At the GGA-PBEsol level, hexagonal close-packed lutetium ((0001)-plane biaxial strain: +2%) shows a lowest zone-centre optic mode frequency (negative when imaginary) of 74.89 cm⁻¹, a basal-plane ρe-ph at room temperature of 52.84 μΩ·cm, a phonon-induced electrical resistivity in the c direction at room temperature of 22.72 μΩ·cm, an e-ph coupling constant of 0.527 and a mean free path of electrons at room temperature of 2.911 nm. Experimentally, unstrained Lu (P63/mmc) has a resistivity of 76.6 μΩ cm (in the basal plane, 295 K, handbook value), a resistivity of 34.7 μΩ cm (single crystal, along c, 298 K) and an electron–phonon coupling constant of 0.31.

According to GGA-PBEsol, AuGa2 (Fm-3m) has a lowest zone-centre optic mode frequency (negative when imaginary) of 142.6 cm⁻¹ and a mean free path of electrons at room temperature of 11.42 nm.

At the revPBE level, divanadium carbide (P3̄m1) shows an electronic density of states near the Fermi level (within about 0.2 eV) of 0.524 states/eV per atom.

At the GGA-PBE level, the Ru-Rh-Ag compound Ru₂RhAg (P3m1) shows a formation enthalpy of 0.19 eV per atom.

At the HSE06@PBE level, rock-salt BaSe (Fm-3m) shows a calculated energy band gap of 2.72 eV. Experimentally, BaSe (Fm-3m) has a band gap of 3.6 eV.

At the GGA-PBEsol level, lutetium arsenate (I4₁/amd) (remark: without LO-TO splitting) shows a highest Γ-point phonon frequency of 867 cm⁻¹. As measured, it has a highest zone-centre phonon of 905 cm⁻¹ (polarised Raman).

At the r²SCAN level, purple gold (AuAl₂) (7.5 GPa) shows an average volume per atom of 17.1 Å³ per atom. In the lab, AuAl2 (Fm-3m) at ambient pressure shows a volume of 18.00 Å³/atom (diffraction).

According to AM05, the Ta-W-Nb-Ru compound TaWNbRu (F4̄3m) has an average volume per atom of 15.8 Å³ per atom.

At the LDA level, SnGe (F-43m) (+1.6% biaxial strain in the (001) plane) shows a calculated energy band gap of 0.00 eV.

According to GGA-PBEsol, c-boron arsenide ((001)-plane biaxial strain: -1.2%) has a Hill-averaged Poisson ratio of 0.164, a longitudinal wave velocity of the polycrystalline aggregate of 7.844 km s⁻¹, a shear sound speed (polycrystalline) of 4.972 km s⁻¹ and a θD from elastic constants of 685.3 K. As measured, unstrained BAs (cubic, F-43m) has a Poisson's ratio of 0.22. As measured, unstrained BAs (zincblende, F-43m) has a Debye temperature of 800 K.

At the PET-OMat-S (machine-learned potential) level, the Ti-Ta-Ru compound Ti₂TaRu₃ (P4/mmm) shows a B0 of 218 GPa.

According to GGA-PBEsol, gold gallium oxide (AuGaO₂) (R3̄m) has a D_calc of 10.35 g/cc, an average distance from each atom to its closest neighbor of 2.018 angstrom, a lattice parameter along the a axis of 3.001 angstrom, a lattice parameter c of 18.43 angstrom and a ⟨d⟩ from the Au site to its 2 NNs of 2.076 angstrom.